* orthorhombic Al5 Co2 Ni1 Rh1 Ru1 in Amm2, #38: DFT-PBEsol volume 12.2 Å³/atom
* trigonal Al6 As1 N2 P3 in P3m1, #156, +1% (0001) biaxial strain: DFT (LDA) volume 17.1 Å³/atom
* trigonal ordered Mg0.5Hg0.5S0.25Te0.75 in P3m1, #156: TPSSh volume 32.4 Å³/atom
* rhombohedral Li1 Nb1 O3 in R3m, #160: DFT-r2SCAN volume 12.4 Å³/atom; vs measured: Li1 Nb1 O3 (R3c): volume 10.62 Å³/atom (300 K, diffraction)
* monoclinic ordered Y2HfAs2.5P0.5 in Cm, #8, under uniaxial strain of +2.4% in the [010] direction: DFT-PBEsol volume 21.9 Å³/atom
* FrRb2TaTe4 in P-42m, P222 order with 67% unlike pairs: DFT-HSE06 volume 47.2 Å³/atom
* rhombohedral As3 B7 Sb4 in R3, #146: DFT-PBEsol volume 16.0 Å³/atom
* tetragonal Fe5 Si4 W1 in P4/mmm, #123: DFT-PBEsol volume 10.7 Å³/atom
* rhombohedral O6 Sb1 Sr2 Ta1 in R-3, #148, under 6 GPa pressure: DFT-r2SCAN volume 13.8 Å³/atom
* tetragonal Ga2 Mn2 Yb1 in I4/mmm, #139: DFT-r2SCAN (remark: not the ground state; doubtful) volume 19.1 Å³/atom
* rhombohedral O8 Sb1 Ti3 Zn2 in R-3m, #166, -1% (10-10) biaxial strain: DFT-HSE06 volume 11.4 Å³/atom
* tetragonal Fe1 Ga2 Ti2 in P4/mbm, #127: MS-PBEl volume 15.2 Å³/atom